CsRbIn2Br6 (Cm) by r2SCAN -> formation energy -1.5 eV per atom
Zr3C2Si (P63/mmc) by PBEsol -> electron-phonon resistivity at 300 K 22 uOhm cm
RuGa2Al6 (P-62m) by AM05 -> volume per atom 16 Å³ per atom
LaNiGa3 (I4mm) by SOGGA -> density of states within about 0.2 eV of the Fermi energy 0.492 states/eV per atom
KCaAs (P4/nmm) by r2SCAN (remark: doubtful) -> hole eff. mass (directional harmonic avg.) 2.415 m0
Au3InSb (P-6m2) by WC -> density of states within about 0.2 eV of the Fermi energy 0.500 states/eV per atom
Re2SSeTe2 (P3m1) by HSE06+D3(BJ) -> density of states within about 0.2 eV of the Fermi energy 0.434 states/eV per atom, maximum site-projected spin moment 0.808 μB
W3Fe5 (P4/mmm) by HSE06 -> calculated band-gap energy 0.0 eV
SnP3 (Pmm2) by PBEsol -> density of states within about 0.2 eV of the Fermi energy 0.375 states/eV per atom
Ga3P2As (I-4m2) by PBEsol -> volume per atom 21 Å³ per atom
MgBeCd4Se2Te4 (C2), uniaxial [010] strain of +2% by PBEsol (remark: without LO-TO splitting) -> highest phonon wavenumber at q = 0 (without LO–TO splitting) 421 1/cm
La2GaTe (P4/mmm) by PBEsol -> incompressibility 57 GPa
Ti2AuH2 (I4/mmm) by OFR2 -> volume per atom 11 Å³ per atom
Rb2PoCl6 (Fm-3m) by PET-MAD-S 1.6 (machine-learned potential) -> frequency of the lowest Γ-point optical mode (negative values denote imaginary frequencies) -28.65 1/cm
Sc2InTe2S2 (C2/m) by TM -> calculated band-gap energy 0.0 eV
K2CaMgP2 (P-4m2) by HSE06 -> calculated band-gap energy 2.3 eV
tetragonal AgGaS2, uniaxial [001] strain of +1.5% by r2SCAN -> unit-cell edge length a 5.722 angstrom, unit cell dimension c 10.55 angstrom, ρ 4.649 g/cm³, average nearest-neighbor distance ⟨dNN⟩ 2.355 angstrom, minimum distance from Ag to its nearest neighbors 2.554 angstrom, longest center-to-vertex distance in the Ag coordination polyhedron 2.554 angstrom [observed: unstrained AgGaS2 (I-42d): a = 5.74, c = 10.26 Å (powder XRD); unstrained AgGaS2 (chalcopyrite, I-42d): density 4.72 g/cm³ (X-ray)]
K2MgGeO4 (I-4) by BLYP -> calculated band-gap energy 3.8 eV
GaPSSe3 (P1) by PET-MAD-S 1.6 (machine-learned potential) -> frequency of the lowest Γ-point optical mode (negative values denote imaginary frequencies) 61.67 1/cm
AgSnGaF6 (P312), -3% biaxial strain in the (11-20) plane, other dimensions held by r2SCAN -> average nearest-neighbor distance ⟨dNN⟩ 1.990 angstrom, minimum distance from Ga to its nearest neighbors 1.879 angstrom, longest center-to-vertex distance in the Ga coordination polyhedron 1.902 angstrom
Cd3HgZn2Te6 (P3m1) by Stillinger-Weber (force field) -> volume per atom 32 Å³ per atom
MgLaCu2 (P63/mmc) by LDA -> volume per atom 19 Å³ per atom
VRe (Pm-3m) by RPA@r2SCAN -> formation energy -0.4 eV per atom
NbS2 (R-3m) by PBEsol+DMFT -> largest screened d-shell local moment in the paramagnetic phase 0.166 μB, largest instantaneous d-shell magnetic moment 1.675 μB, mass enhancement m*/m 1.118
ZrTiNSe (P-6m2) by LDA -> density of states within about 0.2 eV of the Fermi energy 0.419 states/eV per atom
SrTa2O6 (C2/m), sheared by +1.2% between the [100] and [010] axes by PBEsol -> static εr 13 [observed: unstrained SrTa2O6 (phase not stated): static permittivity 110]
tetragonal ZrO2, uniaxial [100] strain of +3% by HSE06 -> calculated lowest direct bandgap 5.657 eV [observed: ZrO2 (tetragonal, P42/nmc): smallest direct gap 5.87 eV (film, nanostructure, 5 nm layers in Al2O3 nanolaminate, Al2O3 absorption subtracted, optical transmission and reflection)]
BeCd4S5 (I-4), at 2 gigapascals by r2SCAN+D3(BJ) (remark: without LO-TO splitting) -> highest phonon wavenumber at q = 0 (without LO–TO splitting) 522 1/cm
BaCa5HfO8 (Immm) by PBEsol -> average ε∞ 3.766, orientationally averaged refractive index in the long-wavelength limit 1.941
In4As3Bi (Amm2) by SOGGA (remark: without LO-TO splitting) -> highest phonon wavenumber at q = 0 (without LO–TO splitting) 211 1/cm
D03 Fe3Ge, +1% equibiaxial strain in (110) by WC -> magnetic moment per atom 1.4 μB per atom [observed: unstrained Fe3Ge (Fm-3m): saturation moment per atom 1.323 μB (saturation magnetisation)]
Mg5InSi (P4/mmm) by SevenNet-0 (machine-learned potential) -> elastic tensor component C44 9.96 GPa, Voigt-Reuss-Hill Poisson ratio ν_VRH 0.363, longitudinal wave speed cL in a polycrystal 4.544 km/s, transverse sound velocity vt of the polycrystalline aggregate 2.104 km/s, Debye temperature from elastic constants 250.2 K